Calculated properties

Mg4TaPN6 (space group Cm) | HSE06 | calculated direct band gap: 3.917 eV | orientationally averaged effective hole mass (harmonic average): 1.699 m_e
Bi2Te3 (space group R-3c) | r²SCAN | lowest ω_opt(Γ) (< 0 if imaginary): 14.31 1/cm
Ge2O (space group P-3m1) | HSE06 | calculated VBM–CBM gap: 0.00 eV
alpha-lead monoxide (space group P4/nmm) | DD-PBE0 | calculated direct band gap: 3.293 eV [experiment: smallest direct gap 2.84 eV (300 K, optical absorption)]
lithium indium phosphide LiInP (space group P-3m1) | PET-OMat-S (machine-learned potential) | heat of formation: -0.45 eV per atom
Hf2CuGa (space group Fm-3m) | PET-MAD-S 1.6 (machine-learned potential) (remark: without LO-TO splitting) | highest-frequency Γ mode without LO–TO splitting: 194 1/cm
ThCa2Te3S (space group Amm2) | r²SCAN | mean S–neighbor distance (4 nearest neighbors): 2.857 angstrom
tin lead selenide Sn2Pb3Se6 (space group C2) | PBEsol | V/N: 28.7 A^3/atom